[LDA] MoPt in Pmma, +1% uniaxial strain along [100], other dimensions held: calculated band gap Eg = 0.0 eV
[evGW0@r2SCAN] tetragonal YNbS4 in I41/a: calculated band gap Eg = 2.1 eV
[PBEsol] monoclinic ordered MgGeP1.5As0.5 in Pm: calculated band gap Eg = 0.0 eV
[HSE06] tetragonal AgSe in I4/m, +2.4% uniaxial strain along [001], other dimensions held: calculated band gap Eg = 0.0 eV
[WC] tetragonal Cu5Al4 in I4/mmm, -2% uniaxial strain along [100]: calculated band gap Eg = 0.0 eV
[evGW0@r2SCAN] Sn4SeS3 in Cm, Cm order with 40% unlike pairs: calculated band gap Eg = 0.5 eV [expt.: SnS0.75Se0.25 (alloy, orthorhombic, Pnma): smallest direct gap 1.2 eV (film, UV-Vis transmission)]
[mBEEF] triclinic C3H6N10O3 in P1, at 4 GPa: calculated band gap Eg = 1.3 eV
[HISS] monoclinic CuZnS2O8 in C2/m, +2.25% biaxial strain in the (001) plane: calculated band gap Eg = 4.3 eV
[rev-vdW-DF2] Ti3S4Te2 in P-3m1, -0.75% biaxial strain in the (0001) plane: calculated band gap Eg = 0.0 eV
[B1WC] monoclinic C10H8BrAs3O2 in P21/m: calculated band gap Eg = 2.4 eV
[PBEsol] Ga6As3Sb2Bi in C2/m, on the lattice of Sc6As3Sb2Bi: calculated band gap Eg = 0.0 eV
[HSE06] orthorhombic stannous iodide in Pnma: calculated band gap Eg = 2.6 eV [expt.: SnI2 (C2/m): band gap 2.4 eV]
[HSE06] triclinic ordered MoOI0.5Cl3.5 in P1, -1.5% biaxial strain in the (100) plane: calculated band gap Eg = 1.2 eV
[r2SCAN] orthorhombic phosphoryl tribromide in Aem2: calculated band gap Eg = 3.4 eV
[vdW-DF3-opt2] tetragonal Ba4PbO5 in I4, on the lattice of Sr4PbO5: calculated band gap Eg = 1.8 eV
[PBEsol+D3] monoclinic In2Ga2GeO8 in C2/m, -3% biaxial strain in the (001) plane: calculated band gap Eg = 1.7 eV
[PBEsol] monoclinic ordered Sc2MnFeSi1.5Ge0.5 in Pm, -1.5% biaxial strain in the (010) plane: calculated band gap Eg = 0.0 eV
[PBEsol+DMFT] FeCuSi in Cmcm: calculated band gap Eg = 0.0 eV
[WC] rhombohedral SbGaSeTe2 in R3m, at 4 GPa: calculated band gap Eg = 0.0 eV
[r2SCAN0] monoclinic C7H4BrNS in P21, at 1.5 GPa: calculated band gap Eg = 4.1 eV
[HSE06] FeSi-type chromium monogermanide, +1.5% uniaxial strain along [111], other dimensions held: calculated band gap Eg = 0.0 eV
[r2SCAN+rVV10] NaAlW2O8 in P-3m1: calculated band gap Eg = 5.0 eV
[r2SCAN] rhombohedral Ir3Co4 in R3m, -2% uniaxial strain along [1-100]: calculated band gap Eg = 0.0 eV
[HSE06] monoclinic Ba2SrWO6 in C2/m, +2.25% biaxial strain in the (010) plane, other dimensions held: calculated band gap Eg = 4.2 eV